Calculated properties

Task: estimate the PBEsol result for the (100) surface plane of SrPdAuSn$_2$ (space group P4/nmm) (t$_{film}$ = 9.3 Å).
Answer: calculated energy gap 0.00 eV

Task: estimate the PBEsol result for the (11-20) surface plane of SrPtPoO$_6$ (space group P312) (t$_{film}$ = 8.1 Å) (remark: doubtful: the cell isn't fully relaxed).
Answer: surface energy per unit area 1.28 J m⁻²

Q: What does SevenNet-0 (machine-learned potential) give for Ti$_2$NiPtGe$_2$ (space group P-4m2)?
A: The K$_0$ is 130 GPa.

Task: estimate the r2SCAN+SOC result for the (110) surface of Sc2HfIn (space group P4/mmm) (4.6 Å film).
Answer: calculated energy gap 0.00 eV

Task: estimate the r2SCAN result for the (110) surface plane of KLiMgO$_2$ (space group C2/m) (t$_{film}$ = 9.5 Å).
Answer: surface energy per unit area 1.32 J m⁻²

Q: What does r2SCAN give for a neutral vacant Se site (site 1 of 2) in MnSe (space group R-3m) (calculated in a cell of 24 atoms) (remark: not the ground state)?
A: The DOS within ~0.4 eV of E$_F$ is 0.615 states/eV per atom, the DOS spin polarization near E$_F$ is -0.26 %, the total spin magnetic moment of the cell is 52.48 μ_B and the largest local magnetic moment (spin contribution) is 4.311 μ_B.

Task: estimate the PBEsol result for a (110) slab of ZrTiPd$_2$ (approximately 13 Å thick, indexed in the unit cell of the ordered structure).
Answer: work function 3.92 eV

Task: estimate the HSE06 result for a neutral Ge antisite on the Si site (site 4 of 7) in GeSi$_{13}$ (space group P1) (in the germanium-rich limit, using a cell of 42 atoms) (remark: doubtful: it includes the strain energy of another functional's geometry).
Answer: ΔE$_f$ 0.04 eV

Task: estimate the PBEsol result for the (0001) surface plane of Fr$_3$As (space group P6$_3$/mmc) (t$_{film}$ = 11.3 Å) (remark: doubtful).
Answer: work function 1.75 eV

Task: estimate the r2SCAN result for AgCuS (space group Cmcm).
Answer: a-axis lattice constant 3.931 angstrom, lattice constant b 6.764 angstrom and cell length c 8.271 angstrom
Experiment gives AgCuS (Cmcm) a = 4.06, b = 6.66, c = 7.99 Å (diffraction, on the paper's own axes).

Q: What does HSE06 give for Ge substituting for Cd in stannite Cu$_2$CdSiTe$_4$ (1/4 substitution) (remark: doubtful: the k-mesh, or the interpolation on it, may be too coarse)?
A: The calculated largest gap near E$_F$ is 0.256 eV and the calculated occupied-unoccupied gap is 0.256 eV.

Q: What does HSE06 give for the (11-20) surface of Mg4RhAu2Ag (space group R-3m) (9.1 Å film) (remark: doubtful: it includes the strain energy of another functional's geometry)?
A: The surface energy per unit area is 1.03 J m⁻².

Task: estimate the HSE06 result for the (010) surface of La3Al2Sn2 (space group Immm) (6.8 Å film).
Answer: DOS within ~0.2 eV of E$_F$ 0.746 states/eV per atom

Q: What does r2SCAN+SOC give for the (100) surface plane of YIr$_2$GaSi (space group P4/nmm) (t$_{film}$ = 6.1 Å)?
A: The calculated energy gap is 0.00 eV.

Task: estimate the PBEsol result for a neutral vacant Hg site (site 1 of 3) in CdHg$_6$ZnS$_8$ (space group P-42m) (32-atom supercell, referenced to the pure elements).
Answer: ΔE$_f$ 2.51 eV

Q: What does LDA give for a (110) film of SrTcO3 (about 10 Å thick (on the ordered crystal's own axes))?
A: The EA is 3.55 eV.

Task: estimate the PBEsol result for a (11-20) slab of AlB$_2$ (thickness: approx. 8 Å).
Answer: work function 4.93 eV

Task: estimate the PBEsol result for Cs2NaFeCl6 double perovskite (space group Fm-3m).
Answer: largest local magnetic moment (spin contribution) 3.900 μ_B
As measured, it has an ordered moment of 3.4 μB (for Fe, 1.5 K, neutron powder diffraction).

Task: estimate the PBEsol result for the (100) surface plane of Rb$_2$CuAuCl$_2$Br$_4$ (space group I4/mmm) (t$_{film}$ = 14.8 Å).
Answer: calculated energy gap 0.75 eV

Task: estimate the HSE06 result for a (100) slab of Ti$_2$RuSi$_2$ (about 9 Å thick, orientation given in the ordered crystal's axes, with tantalum in place of the outermost titanium).
Answer: calculated energy gap 0.00 eV

Q: What does rVV10 give for a neutral vanadium-site vacancy (v(V)) (next to 1 S and 5 Se) in WVS₂Se₂ (space group P1) (periodic cell with 24 atoms)?
A: The DOS within ~0.4 eV of E$_F$ is 0.438 states/eV per atom.

Q: What does LDA give for a neutral Zn-on-Sn antisite in Mg3ZnSn2O8 (space group Imm2) (28-atom cell)?
A: The total spin magnetic moment of the cell is 1.974 μ_B and the largest local magnetic moment (spin contribution) is 0.282 μ_B.

Q: What does EAM (force field) give for Co$_2$Pt$_6$Cu$_5$Ni$_3$ (space group C2)?
A: The Hill shear modulus is 54.96 GPa, the modulus of elasticity (Hill average) is 150.4 GPa, the highest zone-center phonon frequency of the computed cell is 266.5 cm-1, the Poisson's ratio ν$_H$ in the Hill approximation is 0.368, the polycrystalline longitudinal sound velocity is 4.175 km s⁻¹ and the polycrystalline transverse sound velocity is 1.906 km s⁻¹.

Task: estimate the LDA result for the (001) surface plane of GeSi$_3$ (space group Pmmn) (hydrogen-terminated film, 16.4 Å thick).
Answer: EA 3.90 eV